intermetallic LaAu in Cmcm, orthorhombic, silver incorporated on the gold sublattice, (001)-oriented, in-plane biaxial strain of -0.5%, 1 of 12 sites doped by PET-MAD-S 1.6 (machine-learned potential) => substitution energy E_sub 1.2 eV
gallium aluminum phosphide (Ga2AlP3) in P3m1, trigonal, (11-20) surface plane, film thickness 5.8 Å by HSE06@PBE => VBM depth below vacuum 6.0 eV
zinc-blende AlP in F-43m by r²SCAN => speed of sound (longitudinal, polycrystalline) 8.271 km/s, aggregate shear-wave velocity VS 4.711 km/s, elastic-constant Debye temperature TD 569.8 K [measured: Debye temperature 687 K (300 K)]
3R-GaSe, sheet, N = 4 layers by LDA (remark: doubtful) => VBM depth below vacuum 5.5 eV [measured: GaSe (phase not stated): ionisation energy 5.4 eV]
tantalum oxide (Ta2O5) in Pmmn, orthorhombic by GGA-PBEsol => theoretical minimum direct band gap 2.715 eV [measured: Ta2O5 (Amm2): band gap 4.0 eV (powder, diffuse reflectance)]
indium aluminum phosphide (In2AlP3) in P3m1, trigonal, neutral phosphorus vacancy (next to 3 Al and 1 In), 24 atoms per supercell, pure elements as reference by GGA-PBE => E_form 3.4 eV
SiS2, (110) film, ≈10 Å thick, S → Te substitution at the outermost S sites by GGA-PBE => theoretical electronic band gap 1.6 eV
tantalum niobium carbide (TaNbC2) in P-6m2, hexagonal, (11-20) surface plane, film thickness 5.5 Å by GGA-PBEsol => average distance from each atom to its closest neighbor 2.072 Å, height difference between the highest and lowest nuclei in the film 4.109 Å, min. internuclear distance 2.028 Å